TASK run on SrSc2O4 (strontium scandate) (space group Cmcm) finished: computed electronic band gap = 4.11 eV
PBEsol run on ZnMoN2 (space group P6_3/mmc) finished: computed electronic band gap = 0.25 eV
LAK run on Hf2CSb (space group R-3m) finished: computed electronic band gap = 0.00 eV
HISS+SOC run on Au2HgSiS2Se2 (space group Fmm2), at the lattice parameters of Ag2HgSiS2Se2 finished: computed electronic band gap = 0.82 eV
HISS run on D022 TaPt3 finished: computed electronic band gap = 0.00 eV
HSE06 run on Sc2VPO8 (space group I-4m2) finished: computed electronic band gap = 4.39 eV; vs expt.: ScV0.5P0.5O4 (alloy, I41/amd): band gap 3.46 eV (295 K, diffuse reflectance)
WC run on MnFeCoSn (space group Pmmm) finished: computed electronic band gap = 0.00 eV
HSE06 run on Ba2SrMoO6 (space group Fm-3m) finished: computed electronic band gap = 3.53 eV